HSE06 gives Cu2 S1 Te1 Tl2 (No. 38) a volume of 29.5 Å3/atom.

MACE-MPA-0 (machine-learned potential) predicts that Nb3 Si2 (No. 127) (biaxially strained by +1.6% in the (100) plane) has a volume of 16.0 Å3/atom.

HSE06 gives Sc6Bi2SbTe3 (C2/m) (-4.5% biaxial strain in the (001) plane) a volume of 24.6 Å3/atom.

GGA-PBEsol predicts that Li2CdSiSe3Te (Cm) (at 0.5 GPa) has a volume of 24.5 Å3/atom.

GGA-PBEsol gives Ge2 Ni2 U1 (No. 139) a volume of 15.4 Å3/atom. When it is measured, the volume is 15.96 Å³/atom (diffraction).

SevenNet-l3i5 (machine-learned potential) predicts that Mn5 Ni1 (No. 189) has a volume of 11.0 Å3/atom.

GGA-PBEsol predicts that Al4 As1 Ga2 N5 (No. 156) has a volume of 12.2 Å3/atom.

HISS gives Al1 Hf1 N6 Zr4 (No. 12) a volume of 12.7 Å3/atom.